First-principles data

[r2SCAN meta-GGA] orthorhombic strontium cobalt oxide Sr2Co2O5 [#46]: volume = 13.3 A^3/atom; vs measured: volume 13.36 Å³/atom (diffraction)
[r2SCANh] CdCl2-type CoCl2 [R-3m]: volume = 21.9 A^3/atom; vs measured: volume 21.09 Å³/atom (diffraction)
[HSE06 hybrid DFT] fcc Ir [Fm-3m]: volume = 14.0 A^3/atom; vs measured: volume 14.15 Å³/atom (diffraction)
[SCAN] cubic ruthenium manganese germanide Ru2MnGe [#225]: volume = 13.1 A^3/atom
[r2SCAN+D4] orthorhombic VPbO3Cl [#62]: volume = 15.9 A^3/atom
[r2SCAN meta-GGA] defect chalcopyrite Ga2HgS4: volume = 22.9 A^3/atom; vs measured: volume 22.21 Å³/atom (diffraction)
[DFT (PBE)] rutile MnF2 [#136]: volume = 13.5 A^3/atom; vs measured: volume 13.10 Å³/atom (diffraction)
[r2SCAN+rVV10] B2 ScRu [Pm-3m]: volume = 16.1 A^3/atom; vs measured: volume 16.43 Å³/atom (diffraction)
[DFT-LDA] 211 MAX phase AlNb2C: volume = 14.1 A^3/atom
[optB86b-vdW] CsTmCdTe3 [Cmcm]: volume = 36.1 A^3/atom; vs measured: volume 36.54 Å³/atom (293 K, diffraction)
[RPBE] orthorhombic Ag2GeS3 [#36]: volume = 24.2 A^3/atom; vs measured: volume 22.06 Å³/atom (diffraction)
[r2SCAN meta-GGA] NbN [Fm-3m]: volume = 10.7 A^3/atom; vs measured: volume 10.47 Å³/atom (diffraction)
[MACE-MPA-0 (a learned potential that was trained on PBE), at its own relaxed structure and not DFT's] D023 Al3Hf: volume = 16.9 A^3/atom
[RPBE] fluorite-type TbO2, 4f electrons in the valence: volume = 12.9 A^3/atom; vs measured: volume 11.85 Å³/atom (diffraction)
[MACE-MPA-0 (a learned potential that was trained on PBE), at its own relaxed structure and not DFT's] cubic Gd-Pd compound GdPd3 [#221]: volume = 18.1 A^3/atom; vs measured: volume 16.98 Å³/atom (diffraction)
[DFT (PBEsol)] orthorhombic lithium copper vanadium oxide LiCuVO4 [#74]: volume = 10.1 A^3/atom; vs measured: volume 10.26 Å³/atom (diffraction)
[optB88-vdW] L12 Al3Sc: volume = 17.3 A^3/atom
[r2SCAN-L] MoSi2-type Hf2Cu [I4/mmm]: volume = 18.7 A^3/atom; vs measured: volume 18.64 Å³/atom (diffraction)
[AM05] hexagonal CdSe: volume = 28.4 A^3/atom; vs measured: volume 28.05 Å³/atom (diffraction)
[MS2] orthorhombic VNa3B6O13 [#19]: volume = 10.6 A^3/atom; vs measured: volume 10.77 Å³/atom (273 K, diffraction)
[AM05] hcp Er: volume = 29.5 A^3/atom; vs measured: volume 30.50 Å³/atom (43 K, diffraction)
[PET-OMat (a learned potential that was trained on PBE), at its own relaxed structure and not DFT's] CdCl2-type NiCl2 [R-3m]: volume = 21.9 A^3/atom; vs measured: volume 20.31 Å³/atom (diffraction)
[r2SCANh] Ta [Im-3m]: volume = 18.0 A^3/atom; vs measured: volume 18.01 Å³/atom (diffraction)
[optB88-vdW] KI [Fm-3m]: volume = 43.2 A^3/atom; vs measured: volume 43.78 Å³/atom (diffraction)
[PBE0] pyrochlore Ti2Y2O7: volume = 11.6 A^3/atom; vs measured: volume 11.70 Å³/atom (293 K, diffraction)
[revPBE] L10 HgPt: volume = 18.4 A^3/atom; vs measured: volume 16.88 Å³/atom (diffraction)
[optB86b-vdW] CsCl-type PdSc: volume = 17.7 A^3/atom; vs measured: volume 17.69 Å³/atom (diffraction)
[revPBE] rhombohedral lithium tin arsenide LiSn2As2 [#166]: volume = 24.9 A^3/atom
[MACE-MPA-0 (a learned potential that was trained on PBE), at its own relaxed structure and not DFT's] α-quartz GeO2: volume = 14.4 A^3/atom; vs measured: volume 13.53 Å³/atom (diffraction)
[DFT (PBEsol)] hexagonal Co-Al compound Co2Al5 [#194]: volume = 13.5 A^3/atom; vs measured: volume 13.67 Å³/atom (diffraction)
[BEEF-vdW] 3R-ZrCl2: volume = 23.0 A^3/atom; vs measured: volume 21.33 Å³/atom (diffraction)
[BLYP] AlB2-type ErSi2: volume = 19.9 A^3/atom